Calculated properties

compound & space group & functional & V/N [A^3/atom] & measured \\
\hline
CuKO & I4/mmm & DFT-r2SCAN & 19.6 & volume 19.82 Å³/atom (diffraction) \\
Al₃Pt₂La & C2/m & DFT-r2SCAN & 18.9 & - \\